DFT results

1. CaCoSb2 (P4/nmm), at 8 GPa: DFT-PBEsol density of states within about 0.2 eV of the Fermi level 0.546 states/eV per atom, spin polarisation near the Fermi level 11.49 %, largest spin moment on one atom 0.507 μB, orbital moment of the most magnetic element 0.035 μB
2. In2B2PAs3 (Cm), +1.5% biaxial strain in the (010) plane, other dimensions held: HSE03 calculated smallest direct gap 0.265 eV
3. MgVBr6 (R-3): MACE-MPA-0 (machine-learned potential) volume 27.4 Å³ per atom
4. TaW3SSe7 (Cm): PET-MAD-S 1.6 (machine-learned potential) (remark: doubtful: it includes the strain energy of another functional's geometry) energy of formation -0.73 eV per atom
5. Cd4SnSe5 (I-4), on the lattice of Cd4ZnSe5: DFT-HSE06 mean distance to the nearest neighbour 2.597 Å, mean distance from the Sn site to its 4 nearest neighbours 2.804 Å
6. CuCNTe (P6_3mc): TPSSh onset of strong absorption (10 per μm) 3.602 eV, reflectance at 589 nm 16.80 %, refractive index at 589 nm 2.389, extinction coefficient at 589 nm 0.000, refractive index at 193 nm 1.527, extinction coefficient at 193 nm 1.116
7. tetragonal ZnV2O4: DFT-PBEsol lattice constant a 5.848 Å, lattice constant c 8.394 Å, density 5.350 g/cm³, mean distance to the nearest neighbour 1.953 Å, shortest distance from V to its first shell of neighbours 1.994 Å, longest distance from V to its first shell of neighbours 2.019 Å [lab value: a = 5.953, c = 8.374 Å (1.8 K, neutron powder diffraction); ZnV2O4 (spinel, Fd-3m): density = 5.16 g/cm³ (X-ray density)]
8. Co6Fe3Al2In (Immm), -2.25% uniaxial strain along [100]: DFT-r2SCAN density of states within about 0.4 eV of the Fermi level 0.470 states/eV per atom, spin polarisation near the Fermi level -21.53 %, largest spin moment on one atom 2.987 μB, energy relative to the unstrained cell 5.001 meV/atom, uniaxial stress, positive in tension -6.042 GPa